Simulation summary

DFT (PBEsol) gives Sr₂Sc₂InGa (Imma) a D(E) averaged from about 0.4 eV below to about 0.4 eV above EF of 0.737 states/eV per atom, a Voigt–Reuss–Hill shear modulus of 19.10 GPa, a VRH Young's modulus of 48.97 GPa, a maximum zone-centre vibrational frequency of the computational cell of 230.7 cm-1, an energy of mixing ΔE_mix (reference states: SrScIn and SrScGa, both in space group P4/nmm) of 5.953 meV per atom and a VRH Poisson's ratio of 0.282. vdW-DF3-opt2 predicts that Y2AgHgGa4Al2 (C222) has a D(E) averaged from about 0.4 eV below to about 0.4 eV above EF of 0.306 states/eV per atom and an energy of mixing ΔE_mix (reference states: YAgGa₂Al and YHgGa₂Al, both in space group I4̄m2) of -7.042 meV per atom. r2SCAN meta-GGA predicts that KHfTe2 (R3m) has a D(E) averaged from about 0.4 eV below to about 0.4 eV above EF of 0.483 states/eV per atom and a maximum zone-centre vibrational frequency of the computational cell of 177.2 cm-1. r2SCAN meta-GGA gives LaAg₂Si₂ (Fmmm) a D(E) averaged from about 0.4 eV below to about 0.4 eV above EF of 0.243 states/eV per atom. DFT (PBEsol) predicts that CrAu₄ (C2/m) ((001) biaxial strain, ε∥ = +4.5%, ε⊥ = 0) has a D(E) averaged from about 0.4 eV below to about 0.4 eV above EF of 0.494 states/eV per atom, a maximum zone-centre vibrational frequency of the computational cell of 157.6 cm-1, a maximum local spin moment of 3.718 μ_B, an E_strain of 61.47 meV per atom and a ⟨σ∥⟩ (tension positive) of 11.75 GPa. As measured, unstrained CrAu4 (Au4X structure, I4/m) has an ordered moment of 3.2 μB (for Cr, literature magnetic measurement). DFT (PBEsol) predicts that SnSTe (F-43m) has a D(E) averaged from about 0.4 eV below to about 0.4 eV above EF of 0.353 states/eV per atom. rev-vdW-DF2 predicts that Ni5Sn (Cmmm) has a D(E) averaged from about 0.4 eV below to about 0.4 eV above EF of 1.449 states/eV per atom. HSE06 hybrid DFT gives La₃Y₂LuSb₃P₃ (Cm) a D(E) averaged from about 0.4 eV below to about 0.4 eV above EF of 0.108 states/eV per atom. DFT (PBEsol) predicts that Hf₆MoW₂Pd₃ (Cmmm) (remark: doubtful: it relaxed to a cell whose proportions differ from the given one's by over 8%) has a D(E) averaged from about 0.4 eV below to about 0.4 eV above EF of 0.682 states/eV per atom, a Voigt–Reuss–Hill shear modulus of 64.21 GPa, a VRH Young's modulus of 171.4 GPa, a maximum zone-centre vibrational frequency of the computational cell of 196.4 cm-1, an energy of mixing ΔE_mix (reference states: Hf₂MoPd and Hf₂WPd, both in space group P4/mmm) of 0.568 meV per atom and a VRH Poisson's ratio of 0.335. r2SCAN meta-GGA predicts that ordered Hf₀.₂₅Zr₀.₇₅B (Cm) has a D(E) averaged from about 0.4 eV below to about 0.4 eV above EF of 0.585 states/eV per atom, a maximum zone-centre vibrational frequency of the computational cell of 604.9 cm-1 and an energy of mixing ΔE_mix (reference states: HfB and ZrB, both in space group Cmcm) of 3.077 meV per atom. LAK predicts that W₂V₂SSe₇ (P3m1) has a D(E) averaged from about 0.4 eV below to about 0.4 eV above EF of 0.192 states/eV per atom, a DOS spin polarization near EF of -18.42 % and a maximum local spin moment of 1.118 μ_B. optB88-vdW predicts that ZrAuGaSn (P1̄) has a D(E) averaged from about 0.4 eV below to about 0.4 eV above EF of 0.433 states/eV per atom.